Simulation summary

Ni4TiS4 in I-42m | r2SCAN | average volume per atom 16 A^3/atom
Sc3AlO in P63/mmc | r2SCAN | average volume per atom 17 A^3/atom
Fe2V3O8 in Cmc21 | r²SCAN+U | average volume per atom 11 A^3/atom
tetragonal SrCaBiF₂ in I4mm | r2SCAN | average volume per atom 22 A^3/atom
orthorhombic CuZrTiS₄ in Imma | r2SCAN | average volume per atom 19 A^3/atom
tetragonal NbV₂Mo in P4/mmm | r2SCAN | average volume per atom 15 A^3/atom
HfTaB3 in Cmcm | r2SCAN | average volume per atom 10 A^3/atom
triclinic Ac₂MnIrO₈ in P-1 | r²SCAN+U | average volume per atom 15 A^3/atom
Bi2Ge2O7 in C2/m | r2SCAN | average volume per atom 15 A^3/atom
cubic CuSc₅Se₈ in F-43m | r2SCAN | average volume per atom 24 A^3/atom
tetragonal Sr₂Pd₃Zn₄Ga in P-4m2 | r2SCAN | average volume per atom 20 A^3/atom
tetragonal NiCuP in P4/nmm | r2SCAN | average volume per atom 12 A^3/atom
tetragonal Sc₂MnPt₉ in P4/mmm | r2SCAN | average volume per atom 15 A^3/atom
monoclinic Rb₂Ca₃Br₈ in C2/m | r²SCAN+rVV10 | average volume per atom 38 A^3/atom
orthorhombic TbCu(SO₄)(OH)₃ in Pnma | r²SCAN+U | average volume per atom 11 A^3/atom; vs experiment: volume 10.64 Å³/atom (223 K, diffraction)
RbGaBr3 in P21/c | r²SCAN+rVV10 | average volume per atom 35 A^3/atom
monoclinic Ac₃Cu₂RuO₉ in C2/m | r²SCAN+U | average volume per atom 13 A^3/atom
monoclinic NaOsAsO₆ in C2 | r2SCAN | average volume per atom 12 A^3/atom
orthorhombic Na₂Mg(PO₄)F in Pbcn | r2SCAN | average volume per atom 11 A^3/atom; vs experiment: volume 11.78 Å³/atom (diffraction)
RbPaAt6 in C2/m | r²SCAN+rVV10 | average volume per atom 50 A^3/atom
Sc3Ga2Al4 in C2/m | r2SCAN | average volume per atom 18 A^3/atom
orthorhombic CsYbAlSe₃ in Cmcm | r²SCAN+rVV10 | average volume per atom 30 A^3/atom
orthorhombic K₂TlAgBr₅ in Cmc2₁ | r²SCAN+rVV10 | average volume per atom 31 A^3/atom
tetragonal Sc₄TaCo₅ in P4/mmm | r2SCAN | average volume per atom 15 A^3/atom